DFT results

At the r2SCAN level, rhombohedral Ta2Nb2SiC2 (No. 160) ((0001) in-plane biaxial strain of -1.2%) shows a density of states within about 0.2 eV of the Fermi energy of 0.622 states/eV per atom and a mean in-plane stress σ∥ (positive = tensile) of -4.088 GPa.

At the LDA level, tetragonal LiCdBN2 (No. 119) (constrained to the LiMgBN2 lattice) shows a calculated smallest valence-to-conduction band gap at the same k-point of 2.579 eV.

At the PBEsol level, orthorhombic ZrPtAu7 (No. 44) shows a minimum optical phonon frequency ω_min at the Γ point (imaginary modes negative) of 62.94 cm⁻¹.

According to HSE12s, Cd2Hg4S3Se3 (P3m1) has a calculated smallest valence-to-conduction band gap at the same k-point of 0.520 eV.

At the PET-OMat-S (machine-learned potential) level, monoclinic Ir2Pb5 (No. 15) shows a formation enthalpy of 0.2 eV atom⁻¹.

At the LDA level, tetragonal Al3PAs2 (No. 119) shows a minimum optical phonon frequency ω_min at the Γ point (imaginary modes negative) of 92.37 cm⁻¹.

At the r²SCAN+D3(BJ) level, orthorhombic C8H10 (No. 61) ((100) in-plane biaxial strain of -3%) shows a calculated bandgap of 5.9 eV.

According to BEEF-vdW, rhombohedral Ga3Al5Sb7As (No. 160) (remark: doubtful: it includes the strain energy of another functional's geometry) has a formation enthalpy of -0.2 eV atom⁻¹.

According to sX-LDA, triclinic Sn2Te3 (No. 1) ((001) in-plane biaxial strain of +1%) has a calculated smallest valence-to-conduction band gap at the same k-point of 0.806 eV.

At the PET-OMat-S (machine-learned potential) level, tetragonal W2MnPtNi2 (No. 99) (remark: not the ground state) shows an elastic stiffness coefficient c44 of 110.3 GPa, a Poisson's ratio (Hill) of 0.111, a vL (polycrystal) of 3.235 km s⁻¹, a polycrystalline transverse sound velocity of 2.141 km s⁻¹ and a θD from the mean sound velocity of 292.7 K.

At the LDA level, monoclinic MnAu6Ag2 (No. 12) (+2.4% biaxial (100) strain at constant perpendicular cell length) shows a calculated bandgap of 0.0 eV.

At the HSE06 level, LaIr2GeSi (I4mm) shows a density of states within about 0.2 eV of the Fermi energy of 0.259 states/eV per atom.

According to EV93, Mg2Hg3ZnS6 (P3m1) has a calculated bandgap of 1.1 eV.

At the PBEsol level, orthorhombic Ta3SnSi (No. 65) shows a formation enthalpy of -0.2 eV atom⁻¹.

According to r2SCAN, Ca3Ni8In (R3m) (at 15 GPa) has a volume per atom of 13 Å^3/atom.

At the EV93 level, monoclinic Pb3MoO6 (No. 12) shows an orientationally averaged effective hole mass (harmonic average) of 0.617 m0 and a median energy of optical excitations of 4.551 eV.

According to r2SCAN, tetragonal Pb2ZrO2Se2 (No. 139) (+2% [110] uniaxial strain) has a CBM effective mass of 0.29 m0.

According to PBEsol, Ca2LiGe3Al4 (P-4m2) has a volume per atom of 20 Å^3/atom.

According to HISS, monoclinic Cu2CdPbS3Te (No. 8) (remark: doubtful) has a calculated bandgap of 0.6 eV.

According to MS2, AlB2-type tantalum diboride (No. 191) (+3.6% [11-20] uniaxial strain) has a volume per atom of 9 Å^3/atom. Measurements on unstrained TaB2 (P6/mmm) find a volume of 8.98 Å³/atom (diffraction).

According to SCAN, monoclinic barium metatantalate (BaTa2O6) (No. 12) has a calculated bandgap of 4.5 eV. Measurements on BaTa2O6 (orthorhombic) find a band gap of 4.1 eV.

At the HSE06 level, K3TaSeTe3 (R3m) (+0.5% uniaxial strain along [0001]) shows a calculated bandgap of 2.1 eV.

According to HSE06, orthorhombic PbCuPt2O6 (No. 65) has a net spin moment of 0.1 Bohr magnetons per atom.

According to r²SCAN+rVV10, monoclinic manganese bromide (MnBr2) (No. 12) (remark: doubtful) has a CBM effective mass of 1.66 m0.